DFT results

* AuAg$_{3}$ (P6$_{3}$/mmc), (0001)-oriented surface, film 9.6 angstroms in thickness: WC work function 4.65 eV
* L12 Ni$_{3}$Fe (Pm$\bar{3}$m), (111)-oriented surface, film 6.1 angstroms in thickness: PBE density of states within about 0.2 eV of the Fermi level 0.949 states/eV per atom, largest spin moment on one atom 2.997 μB
* SnC (P6$_{3}$mc), bismuth replacing tin (Bi$_{\mathrm{Sn}}$) (site 2 of 2), 1/16 substitution: PBEsol lattice constant a 3.576 Å, lattice constant c 11.69 Å, mean distance from the doped site to its 4 nearest neighbours 2.310 Å, change in volume per atom 1.718 %
* SnSi$_{3}$Ge$_{4}$ (P$\bar{4}$3m): LDA bulk modulus 77 GPa
* MoSeTe (P3m1): MS2 calculated smallest direct gap 0.709 eV
* BC8 Ge, (110)-oriented surface, H-terminated 9.7 Å slab: LDA surface energy relative to the bulk and H2 molecules 0.307 J/m²
* Sn3Ge5 (R3), Si substituting for Ge (next to 4 Ge), 1 in 20: r2SCAN density of states within about 0.4 eV of the Fermi level 0.294 states/eV per atom
* chalcopyrite ZnGeP2 (I-42d): PBE volume 20.5 Å³/atom; vs measured: volume = 20.05 Å³/atom (diffraction)
* Cd$_{7}$Ag (Fm$\bar{3}$m): PBEsol density of states within about 0.4 eV of the Fermi level 0.359 states/eV per atom, highest zone-centre vibration of the computed cell 144.0 cm⁻¹
* CaMgSi, slab model of the (11$\bar{2}$0) surface, ca. 9 Å thick, in the ordered crystal's own setting, outermost Mg sites occupied by Sc: PBEsol density of states within about 0.2 eV of the Fermi level 0.940 states/eV per atom
* TiWAl6 (C2/m), neutral Ti-on-Al antisite (next to 8 Al, 2 Ti and 2 W), 24-atom cell, from the pure elements: MACE-MPA-0 (machine-learned potential) formation energy 0.34 eV
* GeSb$_{2}$S$_{2}$Te$_{2}$ (R3m): LDA volume 25.8 Å³/atom